First-principles data

When orthorhombic ZrGe2SiO8 (Pmmm, no. 47) is calculated with GGA-PBE, the calculated E_g^dir is 1.190 eV. We ran PBE+U on a free-standing 2D crystal of VSSe (-1% biaxial strain in its plane) and found that its maximum local spin moment is 1.296 μB, its strain energy per atom is 2.064 meV per atom and its avg. in-plane σ_2D (tension > 0) is -1.007 N/m. We ran AM05 on rhombohedral TiBiFe2O6 (R3, no. 146) (at 3 GPa) and found that its magnetic moment per atom is 0.02 μB/atom. When cubic ordered Al0.75Ga0.25P (P-43m, no. 215) is calculated with GGA-PBE, the density is 2.731 g cm⁻³, the average nearest-neighbor distance is 2.383 Å, the lattice parameter a is 5.506 Å and the mean bond length between the Al site and its 4 nearest neighbours is 2.382 Å. When orthorhombic K2TaVO6 (Amm2, no. 38) (-2.25% biaxial strain in the (001) plane, other dimensions held) is calculated with HSE, the calculated E_g^dir is 3.878 eV. When tetragonal SrMnPb2 (I4/mmm, no. 139) is calculated with GGA-PBE (remark: not the ground state), the DOS near E_F (about ±0.2 eV) is 0.795 states/eV per atom, the spin polarization near the Fermi level is -15.37 % and the maximum local spin moment is 3.764 μB. When PbSb2O6 (P-31m) (+2.4% biaxial strain in the (10-10) plane) is calculated with HSE06@PBE, the calculated electronic band gap is 3.33 eV. In experiments on unstrained PbSb2O6 (P-31m), the band gap is 3.54 eV (powder, UV-vis diffuse reflectance). When CsCl-type ThBi is calculated with GGA-PBEsol, the calculated electronic band gap is 0.00 eV.